N1 V1 [F-43m] | PW91 | volume: 10.9 Å³/atom [experimental value: N1 V1 (Fm-3m): volume 8.82 Å³/atom (293 K, diffraction)]
Rb2AgSbI6 [P4/mmm] | DFT-PBEsol | formation energy: -0.93 eV/atom
trigonal Te [P3_121] | PET-OMat-S (machine-learned potential) | volume: 35.2 Å³/atom [experimental value: volume 33.99 Å³/atom (diffraction)]
Ti1 Zn8 Zr3 [R3m], uniaxial strain ε = +2.25% along [0001] | SCAN | calculated band gap: 0.00 eV
half-Heusler LiMgBi [F-43m] | DFT-r2SCAN | volume: 26.0 Å³/atom
MgZnTe2 [P3m1], -0.8% biaxial strain in the (0001) plane | DFT-PBEsol | strain normal to the (0001) plane: 0.554 %
Mn2FeNi9 [Cmmm], +2% biaxial strain in the (001) plane, other dimensions held | DFT-PBEsol | mean distance to the nearest neighbour: 2.493 Å | shortest distance from Ni to its first shell of neighbours: 2.486 Å | longest distance from Ni to its first shell of neighbours: 2.549 Å
Al2 Ga4 N8 Sb1 Y1 [I-4m2] | PET-OMat-S (machine-learned potential) (remark: without LO-TO splitting) | highest zone-center phonon: 665 cm-1